Calculations on ordered Sr0.5Ca0.5IrFeSi2 (C222) with DFT-HSE06 yield a calculated band gap of 0.00 eV. With DFT-HSE06, we obtain for YW5 (P2/m) a calculated band gap of 0.00 eV. With DFT-r2SCAN, we obtain for CdZn2Se3 (Imm2) a calculated band gap of 1.46 eV. Calculations on NbIrSi (F-43m) (using the NbIrGe cell parameters) with PBE0+SOC yield a calculated band gap of 1.83 eV. Calculations on ordered Mo0.25W0.75 (P2/m) (using the TiW3 cell parameters) with PBEsol+SOC yield a calculated band gap of 0.00 eV. Calculations on Ba2GeSe4 (P21/m) with DFT-r2SCAN yield a calculated band gap of 1.92 eV. With DFT-HSE06, we obtain for ScZn2SbSO5 (P1) a calculated band gap of 3.00 eV. Calculations on CsRbPb2STe2 (Cm) (+3.6% [001]/[010] shear strain) with LAK yield a calculated band gap of 1.19 eV. With M08-HX, we obtain for Be2Al2Si2P5N (P1) (-1.2% uniaxial strain along [100]) a calculated band gap of 3.83 eV. Calculations on BaIrSnO6 (P312) with DFT-PBEsol (remark: not the ground state) yield a calculated band gap of 0.00 eV. With DFT-HSE06, we obtain for TiNb5 (Cmmm) (P = 2.5 GPa) a calculated band gap of 0.00 eV. Calculations on Ca4Ga2Al (R-3m) with DFT-PBEsol yield a calculated band gap of 0.00 eV. Calculations on ordered Zr0.5Ti0.5Si2 (Amm2) with DFT-HSE06 yield a calculated band gap of 0.00 eV. Calculations on CdCN2 (R-3m) with OFR2 yield a calculated band gap of 2.28 eV. Calculations on Au2Br3Cl (Pm) (at 2 GPa) with HISS (remark: doubtful: the run may have ended in a false, metastable or unconverged electronic or spin state) yield a calculated band gap of 0.00 eV. Calculations on SrSnO3 (R-3) with evGW0@PBEsol yield a calculated band gap of 4.87 eV. In the lab, SrSnO3 (Pnma) shows a band gap of 3.9 eV (powder, 295 K, UV-Vis-NIR reflectance). Calculations on W2Cu (P-3m1) with DFT-PBEsol yield a calculated band gap of 0.00 eV. Calculations on CuIn3P2Te2 (P-4m2) with HISS yield a calculated band gap of 1.24 eV. Calculations on Rb3AsSe4 (I-43m) with DFT-HSE06 yield a calculated band gap of 2.51 eV. Calculations on ordered BeHg2Te0.5Se2.5 (Cm) (under biaxial strain of -4.5% in the (001) plane) with DFT-HSE06 yield a calculated band gap of 0.92 eV. Calculations on Zr6Ta3Ir2Rh (Cmmm) (+2.25% biaxial strain in the (100) plane, other dimensions held) with DFT-HSE06 yield a calculated band gap of 0.00 eV. Calculations on TlAt (Fm-3m) with DFT-HSE06 yield a calculated band gap of 2.29 eV. Calculations on CuRh2 (I4/mmm) with DFT-HSE06 yield a calculated band gap of 0.00 eV. With r²SCAN+rVV10, we obtain for InGaBi2 (P-4m2) a calculated band gap of 0.00 eV.